Simulation summary

Q: What does DFT-r2SCAN give for the K-Sn compound KSn$_{2}$ in Fd$\bar{3}$m, cubic (remark: doubtful)?
A: The density of electronic states g(E) within roughly 0.2 eV on either side of the Fermi level is 0.891 states/eV per atom.

Task: estimate the DFT-PBE result for TaC in P63/mmc (at 10 GPa).
Answer: density of electronic states g(E) within roughly 0.2 eV on either side of the Fermi level 0.417 states/eV per atom

Q: What does DFT-PBEsol give for Pt2Ge in Pnma?
A: The density of electronic states g(E) within roughly 0.4 eV on either side of the Fermi level is 0.254 states/eV per atom.

Task: estimate the DFT-PBEsol result for HfTiIr$_{2}$Si$_{4}$ (hafnium titanium iridium silicide) in Pm, monoclinic (+1% biaxial strain parallel to (001)).
Answer: atomic volume 14.6 A^3/atom

Task: estimate the DFT-PBEsol result for TiIn in P4/mmm (on the lattice of TiAl).
Answer: average distance from each atom to its closest neighbor 2.797 Å and mean distance d$_{avg}$ of the 12 nearest atoms from the In site 2.815 Å

Q: What does GFN1-xTB (tight binding) give for 3R-MoSSe in R3m, rhombohedral (uniaxially strained by +1% along [11$\bar{2}$0])?
A: The harmonic average of the effective mass of holes over crystal directions is 1.132 m_0, the E$_{strain}$ is 0.750 meV/atom and the stress along the uniaxial loading direction (positive for tension) is 1.256 GPa.

Task: estimate the LAK result for B2 AlCo.
Answer: atomic volume 11.5 A^3/atom

Q: What does DFT-HSE06 give for InGaTe2 in P-6m2?
A: The calculated E$_{g}$^dir is 1.036 eV.

Task: estimate the SevenNet-0 (machine-learned potential) result for the Cu-Co compound CuCo$_{3}$ in R$\bar{3}$m, rhombohedral.
Answer: B$_{0}$ 182 GPa

Task: estimate the PET-OMAD-S (machine-learned potential) result for omega-Ti (uniaxially strained by -0.5% along [11$\bar{2}$0]).
Answer: atomic volume 16.4 A^3/atom
Experimentally, unstrained Ti (P63/mmc) has a volume of 17.66 Å³/atom (diffraction).

Task: estimate the DFT-r2SCAN result for PtNiSi$_{2}$ (platinum nickel silicide) in Pmn2$_{1}$, orthorhombic (uniaxially strained by +1.5% along [010], zero transverse strain).
Answer: density of electronic states g(E) within roughly 0.2 eV on either side of the Fermi level 0.258 states/eV per atom

Q: What does DFT-PBEsol give for Cr$_{3}$GeP in P$\bar{4}$2$_{1}$m, tetragonal?
A: The density of electronic states g(E) within roughly 0.2 eV on either side of the Fermi level is 0.611 states/eV per atom, the degree of spin polarisation around E$_{F}$ is 38.17 % and the maximum atom-resolved spin moment is 1.697 Bohr magnetons.